formula & space group & system & experiment & functional & remark & result \\
\hline
rutile-type magnesium hydride & - & - & volume 10.27 Å³/atom (diffraction) & MS2 & - & average volume per atom 10.0 Å³/atom \\
HfGeO4 & Cmmm & - & - & PBE & - & reciprocal of the direction-averaged inverse hole effective mass 1.725 m_0; shear modulus (VRH average) 101.9 GPa; Hill-averaged Young's modulus 260.4 GPa; Poisson's ratio (Voigt–Reuss–Hill average) 0.278; longitudinal wave speed c_L in a polycrystal 6.594 km/s \\
indium gallium aluminum antimonide In4GaAlSb6 & P3m1 & - & - & PET-MAD-S 1.6 (machine-learned potential) & without LO-TO splitting & top zone-centre optical mode 310 1/cm \\
cobalt ruthenium silicide CoRu3Si4 & Pm & 6 GPa & - & LDA & - & density of states N(E) averaged over approximately E_F ± 0.2 eV 0.645 states/eV per atom; spin polarisation in the vicinity of the Fermi level 2.12 %; maximum local spin moment 0.186 μB \\
ordered V5Sn1.5Si1.5 & P-62m & -3.6% (10-10) biaxial strain & - & r²SCAN & - & density of states N(E) averaged over approximately E_F ± 0.4 eV 0.690 states/eV per atom; mean in-plane normal stress in the tension-positive convention -8.776 GPa \\
ordered Zr0.75Ti0.25S2 & Pmm2 & - & - & r2SCAN0 & - & calculated energy band gap 2.67 eV \\
aluminum bromide Al4Br7 & R-3m & constrained to the In4Br7 lattice & - & HSE06@PBE & - & calculated energy band gap 3.12 eV \\
niobium tungsten molybdenum sulfide NbW2MoS8 & P3m1 & - & - & PBE+D3(BJ) & - & calculated energy band gap 0.00 eV \\